Computed values

formula, space group, case, theory, remark, formation energy [eV/atom], experiment
HfPtSe4, C2/m, -, HSE06+D3(BJ), doubtful: it includes the strain energy of another functional's geometry, -0.90, -
CaGeAs2O8, C2/m, -, GGA-PBEsol, -, -1.71, -
CoGa2O6, Pnnm, spins ferromagnetic, optB88-vdW, doubtful: it includes the strain energy of another functional's geometry, -1.32, -
InCoSb, F-43m, -, GGA-PBEsol, -, -0.04, -
HfCr4Al3, P4/mmm, -, DFT-LDA, doubtful: it includes the strain energy of another functional's geometry, 0.13, -
Li2GeTe3, Imm2, -, GGA-PBEsol, -, -0.46, -
Lu4CS3, Cmmm, -, GGA-PBEsol, -, -1.70, -
Hf3Sn, Pm-3n, -, PET-OMat-S (machine-learned potential), -, -0.21, -
Sn3S2Se4, P3m1, -, rev-vdW-DF2, -, -0.39, -
CaCuAs, P-62m, -, PET-MAD-S 1.6 (machine-learned potential), -, -0.85, -
WInOBr4, C2/m, -, r²SCAN+rVV10, -, -1.15, -
RuRhCo4, C2/m, -, BEEF-vdW, doubtful: it includes the strain energy of another functional's geometry, 0.45, -
Ge2Se3, Pnma, -, SevenNet-0 (machine-learned potential), doubtful: it includes the strain energy of another functional's geometry, -0.22, -
TiMnPd6, P4/mmm, -, MACE-MPA-0 (machine-learned potential), -, -0.47, -
Sc4C2SbAs, P-6m2, -, r2SCAN meta-GGA, -, -0.97, -
MgTiO3, I4/m, -, TPSS, doubtful: it includes the strain energy of another functional's geometry, -2.85, "MgTiO3 (R-3): formation enthalpy = -1570 kJ/mol (298 K, Kubaschewski's thermochemical tables)"
CsZnF3, Pm-3m, -, GGA-PBEsol, -, -2.50, -
In4N2PAs, Cm, -, GGA-PBEsol, -, 0.09, -
Ca3YTe4, Cmmm, -, rMS-RPBEl, -, -1.58, -
W3SnSe8, P-6m2, -, r²SCAN+D3(BJ), -, -0.41, -
PtBi2SnO6, R3, -, MACE-MPA-0 (machine-learned potential), -, -1.11, -
KTlCdSnS4, I222, -, r2SCAN meta-GGA, -, -0.81, -
In2ScAl5N8, Cm, -, r2SCAN meta-GGA, -, -1.20, -
Gd9ZnGa2, Cmmm, -, GGA-PBEsol, -, -0.24, -